compound & space group & theory & result & expt. \\
\hline
trigonal Ba$_{3}$HfTi$_{2}$O$_{9}$ & P$\bar{3}$m1 & HSE06 & theoretical E$_{gap}$ 3.67 eV & - \\
rhombohedral LaZrSb$_{2}$ & R$\bar{3}$m & r2SCAN+rVV10 & bulk elastic modulus 77 GPa & - \\
tetragonal Rb$_{2}$MnCl$_{5}$ & I4mm & r2SCAN+U+rVV10 & m$_{h}$ (∥ ab) 3.0 m0; hole effective mass along the c axis 1.3 m0 & - \\
trigonal Sc$_{3}$AuCN & P$\bar{3}$m1 & r²SCAN & EFG V$_{zz}$ (C) 0.87 ×10²¹ V/m²; asymmetry parameter of the electric field gradient at C 0.00; EFG V$_{zz}$ (N) 0.07 ×10²¹ V/m²; asymmetry parameter of the electric field gradient at N 0.00; magnitude of the N quadrupole coupling constant 0.033 MHz; highest zero-field quadrupole resonance frequency of the N nuclei 0.025 MHz & - \\
rhombohedral ScInO$_{3}$ & R$\bar{3}$ & r²SCAN & single-crystal elastic constant C15 -0.3 GPa & - \\
tetragonal MnFe$_{3}$ & I4/mmm & r²SCAN & NN Fe–Fe separation 2.52 Å; nearest-neighbour Mn–Fe distance 2.54 Å & - \\
orthorhombic Ca$_{2}$NiP & Amm2 & r²SCAN & average volume per atom 21.7 Å³ per atom & - \\
ZrFeNiSi2 & I-4m2 & r²SCAN & Drude plasma frequency 3.60 eV; square root of the mean-square Fermi velocity 3.87 ×10⁵ m/s; resistivity–mean free path product (ρλ) 15.6 ×10⁻¹⁶ Ω m²; lowest free-carrier plasma energy 3.07 eV; maximum Drude plasma frequency 4.47 eV; ρ × λ (best axis) 10.8 ×10⁻¹⁶ Ω m² & - \\
rhombohedral KNpTe$_{2}$ & R$\bar{3}$m & r2SCAN+rVV10 & width of the fully spin-polarized energy window below the VBM 1.11 eV; conduction band edge splitting ΔE$_{c}$ between spin channels 0.50 eV & - \\
orthorhombic MgZnO$_{2}$ & Pna2$_{1}$ & HSE06 & theoretical smallest direct band-gap energy E$_{g}$,dir 3.89 eV; theoretical energy gap including spin-orbit interaction 3.88 eV & Mg0.5Zn0.5O (alloy): band gap 4.5 eV (film, metastable solid solution); MgZnO2 (alloy, P63mc): band gap 4.5 eV (film) \\
monoclinic SrCa$_{2}$RhO$_{6}$ & P2$_{1}$/c & r²SCAN & ⟨q$_{Bader}$⟩(Sr) 1.59 e; ⟨q$_{Bader}$⟩(Ca) 1.60 e; ⟨q$_{Bader}$⟩(Rh) 2.03 e; ⟨q$_{Bader}$⟩(O) -1.14 e & - \\
tetragonal Mg$_{15}$In$_{4}$Al & P4/mmm & r²SCAN & absorption cross section per particle volume (C$_{abs}$/V) for a small sphere immersed in water, 400 to 700 nm 7.2 μm²/μm³; absorption cross section per particle volume (C$_{abs}$/V) for a small sphere immersed in water, 700 to 1350 nm 1.6 μm²/μm³ & - \\
tetragonal La$_{2}$PtO$_{2}$ & I4/mmm & r²SCAN & nearest-neighbour La–O distance 2.35 Å; nearest-neighbour La–Pt distance 3.40 Å & - \\
rhombohedral Mg$_{3}$TeO$_{6}$ & R3 & r2SCAN+SOC & valence-band spin splitting 6 meV; conduction band spin-splitting energy 0.00 meV & - \\
rhombohedral K$_{3}$Ce$_{3}$ThSe$_{8}$ & R$\bar{3}$m & r2SCAN+rVV10 & electron effective mass m* 17.00 m0 & - \\
MnRuGe & P-62m & r²SCAN & nearest-neighbour Ru–Ge distance 2.45 Å; nearest-neighbour Mn–Ge distance 2.64 Å & - \\